BaCa2PBi in P4mm
functional: vdW-DF3-opt2
volume: 37.4 Å^3/atom

LaMn2Si2 in I4/mmm
functional: mBEEF
remark: doubtful
volume: 18.6 Å^3/atom
observed: volume = 17.96 Å³/atom (diffraction)

Cu2ZnSnSe2S2 in Pmn21
functional: PBEsol
polycrystalline transverse sound velocity: 2.280 km s⁻¹
Debye temperature derived from elastic moduli: 276.1 K

AgPt in P4/nmm
functional: HSE06
D(E) averaged from about 0.2 eV below to about 0.2 eV above EF: 0.363 states/eV per atom

ordered Zr3Mo0.5W1.5 in Amm2
functional: HISS
remark: doubtful: this method may have relaxed the cell to another structure than the given one
D(E) averaged from about 0.2 eV below to about 0.2 eV above EF: 0.568 states/eV per atom

Ca6Mg2C in Fm-3m
functional: r2SCAN
remark: without LO-TO splitting
ω_max(Γ): 393 1/cm

K2VI3F in Immm
functional: PET-OMat-S (machine-learned potential)
remark: without LO-TO splitting
ω_max(Γ): 350 1/cm

CaAlLaAg in P4mm
functional: PBEsol
volume: 25.4 Å^3/atom

SiCl4 in I-43m
functional: rev-vdW-DF2
remark: doubtful: two programs disagree under rev-vdW-DF2
volume: 32.9 Å^3/atom

LiTlCl2 in Cmcm
functional: r2SCAN
distance from thallium to the furthest atom in its first coordination sphere: 3.271 Å

Ag2HgGeSe4 in I-42m
functional: optB88-vdW
D(E) averaged from about 0.2 eV below to about 0.2 eV above EF: 0.166 states/eV per atom

MnCoPtNi in Pmmm, -0.75% biaxial strain in the (001) plane
functional: LDA
D(E) averaged from about 0.2 eV below to about 0.2 eV above EF: 1.445 states/eV per atom
Fermi velocity averaged over the Fermi surface: 2.343 10⁵ m/s
spin polarization P close to the Fermi level: 4.84 %
largest on-site spin moment: 3.110 μB

PdNO2F6 in Cmmm, at 1.5 GPa
functional: HSE06+D3(BJ)
remark: doubtful
calculated Eg: 1.28 eV

Hf2V3Cr in R-3m
functional: MACE-MPA-0 (machine-learned potential)
remark: doubtful: it relaxed to a cell whose proportions differ from the given one's by over 8%
elastic tensor component C44: 50.30 GPa
νH: 0.365
vL (polycrystal): 4.750 km s⁻¹
polycrystalline transverse sound velocity: 2.188 km s⁻¹
Debye temperature derived from elastic moduli: 291.7 K

Mg2Y6Ga3Si in I4mm, -2.4% biaxial strain parallel to (001)
functional: HISS
D(E) averaged from about 0.4 eV below to about 0.4 eV above EF: 0.452 states/eV per atom
E_strained − E_unstrained: 8.499 meV/atom
average in-plane normal stress (+ tensile, − compressive): -2.109 GPa

ZrTiGeS6 in P3m1
functional: r2SCAN+D3(BJ)
softest optical mode frequency at q = 0 (negative if unstable): 27.46 1/cm

Cd2AgInS4 in Cm
functional: PET-OMAD-S (machine-learned potential)
remark: without LO-TO splitting
ω_max(Γ): 317 1/cm

VFeCoGa in F-43m, +1.6% biaxial strain in the (001) plane, other dimensions held
functional: r2SCAN
remark: doubtful
D(E) averaged from about 0.2 eV below to about 0.2 eV above EF: 0.819 states/eV per atom
Fermi velocity averaged over the Fermi surface: 2.080 10⁵ m/s
spin polarization P close to the Fermi level: -7.28 %
largest on-site spin moment: 1.717 μB
E_strained − E_unstrained: 5.616 meV/atom
average in-plane normal stress (+ tensile, − compressive): 3.612 GPa

BaMg2Au2 in I4/mmm
functional: PBEsol
elastic tensor component C33: 76.68 GPa
elastic tensor component C44: 22.13 GPa
νH: 0.341
vL (polycrystal): 3.131 km s⁻¹
polycrystalline transverse sound velocity: 1.540 km s⁻¹
Debye temperature derived from elastic moduli: 177.3 K

V2MoCr in F-43m, +1.5% biaxial strain parallel to (001)
functional: PBEsol
softest optical mode frequency at q = 0 (negative if unstable): 238.9 1/cm

SrCO3 in Imm2
functional: vdW-DF-C09
volume: 13.3 Å^3/atom
observed: SrCO3 (Pnma): volume = 12.76 Å³/atom (diffraction)

3R-LaCuO2, +1% uniaxial strain parallel to [11-20]
functional: MACE-MPA-0 (machine-learned potential)
volume: 18.5 Å^3/atom
observed: unstrained LaCuO2 (R-3m): volume = 18.10 Å³/atom (diffraction)

Sr4YSc7O16 in Pm
functional: PBEsol
calculated Eg: 3.44 eV

PtGe2 in Fm-3m
functional: LDA
remark: without LO-TO splitting
ω_max(Γ): 175 1/cm